formula	space group	case	functional	remark	result	lab value
KB2NbO6	R-3	-	r2SCAN	doubtful	CBM effective mass 1.22 m_0	-
palmierite-type Ba3Nb2O8	R-3m	-	PBEsol	-	formation energy per atom -2.96 eV/atom	-
Tl2GeClBr3	Immm	-	PBEsol	without LO-TO splitting	ω_max(Γ) 129 cm⁻¹	-
SnGeTe2	Cm	-	SevenNet-0 (machine-learned potential)	-	atomic volume 30.9 A^3/atom	-
Cu2SnS3	Cc	-0.5% uniaxial strain along [001]	PBEsol	-	lattice constant a 6.589 Å; b 11.44 Å; unit cell dimension c 6.582 Å; mass per unit volume 4.855 g/cc; mean nearest-neighbour distance 2.292 Å; minimum first-shell coordination distance d_min of S 2.262 Å	Cu2SnS3 (Cc): a = 6.66, b = 11.54, c = 6.66 Å (powder, XRD, on the paper's own axes); unstrained Cu2SnS3 (monoclinic, Cc): density = 4.708 g/cm³ (single crystal, X-ray density)
Zn2Y6Ga3Si	I4mm	on the lattice of Mg2Y6Ga3Si	r2SCAN	-	mean nearest-neighbour distance 3.122 Å; average nearest-neighbor distance at the 14-coordinate Zn site 3.340 Å	-
Al₂B₃N₅	I-4m2, no. 119	pressure: 2.5 GPa	r2SCAN	-	atomic volume 7.5 A^3/atom	-
intermetallic Ru₃Ir	P-6m2, no. 187	-	r2SCAN	-	mass per unit volume 15.05 g/cc; mean nearest-neighbour distance 2.639 Å; lattice constant a 2.711 Å; unit cell dimension c 8.592 Å; minimum nearest-neighbour distance for Ru 2.621 Å	-
ordered FrBr₀.₇₅I₀.₂₅	Cmmm, no. 65	-	LC-ωPBE	-	calculated direct band gap 9.465 eV; Voigt–Reuss–Hill shear modulus 4.58 GPa; polycrystalline Young's modulus (Hill) 11.95 GPa; ν (Hill average) 0.304; longitudinal wave velocity of the polycrystalline aggregate 1.842 km/s; transverse sound velocity vt of the polycrystalline aggregate 0.977 km/s	-
B2 CoGa	-	-	PBEsol+DMFT	-	largest long-lived d-shell local moment in the paramagnetic state 0.209 μB; maximum equal-time d-shell moment 1.371 μB; quasiparticle mass enhancement 1/Z 1.484	-
intermetallic LiBaBi	P4/nmm, no. 129	-	vdW-DF3-opt1	-	calculated energy band gap 0.15 eV	-
ordered Au₅Sn₀.₅Ge₀.₅	P-1, no. 2	-	vdW-DF-cx	-	density of states N(E) averaged over approximately EF ± 0.4 eV 0.324 states/eV per atom	-
BaB₂PbO₆	R-3, no. 148	+3% biaxial strain parallel to (10-10), zero out-of-plane strain	v2-sregTM	-	calculated energy band gap 1.91 eV	-
intermetallic IrRh	P4/mmm, no. 123	-	N12	-	density of states N(E) averaged over approximately EF ± 0.2 eV 1.167 states/eV per atom; average Fermi velocity 5.695 10⁵ m/s; direction-averaged Drude plasma frequency 9.665 eV; free-carrier plasma energy in the ab plane 9.737 eV; ħω_p,c 9.519 eV; orientationally averaged ρλ figure of merit 3.649 10⁻¹⁶ Ω m²	-
beryllia (BeO)	Pm-3n, no. 223	-	r2SCAN	-	lattice constant a 4.649 Å; mass per unit volume 2.480 g/cc; mean nearest-neighbour distance 1.644 Å	BeO (wurtzite, P63mc): density = 3.01 g/cm³ (X-ray density)
intermetallic MoNi₃	Pmmm, no. 47	-	PBEsol	-	ΔE relative to I4/mmm 63.54 meV atom⁻¹; ν (Hill average) 0.324; longitudinal wave velocity of the polycrystalline aggregate 6.251 km/s; transverse sound velocity vt of the polycrystalline aggregate 3.192 km/s; elastic-constant Debye temperature TD 471.0 K	-
BaPO3	R3m	-	HSE06	without LO-TO splitting	ω_max(Γ) 1296 cm⁻¹	-
Y2Se2S	P-1	-	r2SCAN+D3(BJ)	-	hole effective mass mh* harmonically averaged over directions 0.585 m_0	-
calcium cadmium zinc sulfide CaCdZn₂S₄	Amm2, no. 38	-	r2SCAN	without LO-TO splitting	ω_max(Γ) 322 cm⁻¹	-
intermetallic Co₂FePd₅	I4/mmm, no. 139	-	PBEsol	-	lattice constant a 3.776 Å; unit cell dimension c 14.99 Å; mass per unit volume 10.96 g/cc; mean nearest-neighbour distance 2.608 Å	-
ordered Sc₀.₇₅In₀.₂₅N	I4/mmm, no. 139	-	r2SCAN+rVV10	-	calculated energy band gap 0.98 eV	-
MnAu2Ga	Fm-3m	-	rSCAN	-	density of states N(E) averaged over approximately EF ± 0.2 eV 0.370 states/eV per atom; average Fermi velocity 9.058 10⁵ m/s; degree of spin polarisation around EF -24.82 %; largest on-site spin moment 4.135 μB	-
MgIn2Sc3Cu6	Immm	-	PET-OMat-S (machine-learned potential)	-	Voigt–Reuss–Hill shear modulus 42.02 GPa; polycrystalline Young's modulus (Hill) 109.0 GPa; maximum zone-centre phonon frequency ω_max of the modelled cell 282.8 cm⁻¹; ΔE_mix vs. Fm-3m MgScCu₂ and Fm-3m InScCu₂ -4.509 meV atom⁻¹; ν (Hill average) 0.297; longitudinal wave velocity of the polycrystalline aggregate 4.729 km/s	-
intermetallic Ti₃Cu₄	I4/mmm, no. 139	+2% biaxial strain parallel to (001)	PET-OMat-S (machine-learned potential)	-	atomic volume 14.3 A^3/atom	unstrained Ti3Cu4 (I4/mmm): volume = 13.86 Å³/atom (diffraction)
Li2Si	R-3m	-	PBEsol	-	density of states N(E) averaged over approximately EF ± 0.2 eV 0.177 states/eV per atom; direction-averaged Drude plasma frequency 4.135 eV; free-carrier plasma energy in the ab plane 4.729 eV; ħω_p,c 2.559 eV; orientationally averaged ρλ figure of merit 22.52 10⁻¹⁶ Ω m²; ρλ perpendicular to the c-axis 17.26 10⁻¹⁶ Ω m²	-
intermetallic Y₂Ni₂Ga	Immm, no. 71	-0.75% biaxial strain parallel to (001)	r2SCAN	-	lattice constant a 4.140 Å; b 5.284 Å; unit cell dimension c 8.343 Å; mass per unit volume 6.640 g/cc; mean nearest-neighbour distance 2.637 Å; minimum first-shell coordination distance d_min of Ni 2.474 Å	-
Ti3Mo3Ge2Si	P-62m	-	HSE06	-	density of states N(E) averaged over approximately EF ± 0.4 eV 0.514 states/eV per atom	-
aluminum tin sulfide Al₂SnS	I-42d, no. 122	-	PBEsol	-	CBM effective mass 0.30 m_0	-
Ti2SnSe6	P-3m1	on the lattice of Hf2SnSe6	HSE06+D3(BJ)	-	calculated energy band gap 0.51 eV	-
Sn₄Te₄SSe₃	Cm, no. 8	-	TM	-	density of states N(E) averaged over approximately EF ± 0.4 eV 0.500 states/eV per atom	-
molybdenum aluminum antimonide Mo₂AlSb₃	P-4m2, no. 115	-	MACE-MPA-0 (machine-learned potential)	-	atomic volume 19.3 A^3/atom	-
cesium rubidium silver phosphide Cs₃RbAg₂P₂	Pm, no. 6	-	PBEsol	doubtful	CBM effective mass 0.42 m_0	-